Calculated properties

When tetragonal PtRuW2 [P4/mmm, no. 123] is calculated with HSE03, the volume is 15 Å³/atom. When hexagonal CoTiGe [P6_3mc, no. 186] is calculated with MACE-MPA-0 (machine-learned potential), the volume is 14 Å³/atom. We ran DFT (PBEsol) on orthorhombic Sb5Ga3As8 [Pmm2, no. 25] and found that its volume is 27 Å³/atom. We ran PET-OMat-S (machine-learned potential) on tetragonal Pt5Pd4Fe4 [I4/m, no. 87] and found that its volume is 14 Å³/atom. We ran DFT (PBEsol) on trigonal TiLiK2Cl6 [P-3m1, no. 164] and found that its volume is 24 Å³/atom. When trigonal AlSiSb [P-3m1, no. 164] is calculated with MACE-MPA-0 (machine-learned potential), the volume is 27 Å³/atom. When NiTe [I4/m] is calculated with DFT (PBEsol), the volume is 19 Å³/atom. When NiTe (P63/mmc) is measured, the volume is 18.15 Å³/atom (diffraction). We ran PET-MAD-S 1.6 (machine-learned potential) on monoclinic Nb2V2C3 [C2/m, no. 12] and found that its volume is 11 Å³/atom. We ran DFT (PBEsol) on tetragonal AlCuCo [I4mm, no. 107] (-0.75% uniaxial strain parallel to [100]) and found that its volume is 12 Å³/atom. When Au7Al3 [C2/m] is calculated with DFT (PBEsol), the volume is 17 Å³/atom. When In2AsSb [P4/nmm] (started as P4/nmm) is calculated with r2SCAN meta-GGA, the volume is 27 Å³/atom. We ran MEAM (force field) on tetragonal Pd5Co3 [P4/mmm, no. 123] (biaxial ε∥ = +1.5%, (001) plane) and found that its volume is 14 Å³/atom.